First-principles data

Task: estimate the PBEsol result for VCuI2F in P2/m.
Answer: magnetic moment 0.59 μB/atom

Task: estimate the PBEsol result for ErCoMnSi2 in I-4m2 (remark: not the ground state).
Answer: magnetic moment 0.87 μB/atom

Task: estimate the PBE result for PbCaFeTaO6 in F-43m (at 6 GPa) (remark: doubtful).
Answer: magnetic moment 0.10 μB/atom

Q: What does PBE give for AsVTe4 in Cmmm (at 0.5 GPa)?
A: The magnetic moment is 0.14 μB/atom.

Q: What does PBE give for HfCo in Pm-3m (on the lattice of TiCo)?
A: The magnetic moment is 0.00 μB/atom.

Q: What does PW91 give for Heusler MnCo2Si in Fm-3m?
A: The magnetic moment is 1.25 μB/atom.
In experiments on it, the saturation moment per atom is 1.27 μB (ground state).

Task: estimate the PBEsol result for SrMn2As2 in P-3m1 (+2% biaxial strain in the (0001) plane) (remark: not the ground state).
Answer: magnetic moment 1.07 μB/atom

Task: estimate the PBE+U result for K6Mn2O7 in P21/c.
Answer: magnetic moment 0.00 μB/atom

Q: What does r2SCAN give for Sr2NdIn in Fm-3m?
A: The magnetic moment is 1.24 μB/atom.

Task: estimate the LDA+U result for CdCl2-type CoCl2 in R-3m (+0.8% uniaxial strain along [11-20]).
Answer: magnetic moment 1.00 μB/atom

Q: What does PBE give for CrHfCN in Pm (on the lattice of CrTiCN)?
A: The magnetic moment is 0.00 μB/atom.

Task: estimate the PW91 result for fcc Ni.
Answer: magnetic moment 0.62 μB/atom
As measured, it has a saturation moment per atom of 0.604 μB (fcc).

Task: estimate the rev-vdW-DF2 result for MnCl2 in C2/m (+2.4% biaxial strain in the (001) plane, other dimensions held).
Answer: magnetic moment 0.00 μB/atom

Q: What does PBEsol give for K2MnCoF6 in P4/mmm (+2.4% uniaxial strain along [100]) (remark: not the ground state)?
A: The magnetic moment is 0.77 μB/atom.

Task: estimate the LDA result for AuMnC2O6 in R-3 (at 5 GPa).
Answer: magnetic moment 0.40 μB/atom

Task: estimate the PBEsol result for GdPtBi in F-43m.
Answer: magnetic moment 2.33 μB/atom
As measured, it has a saturation moment per atom of 2.167 μB (single crystal, in a saturating field, 1.4 K, high-field magnetisation).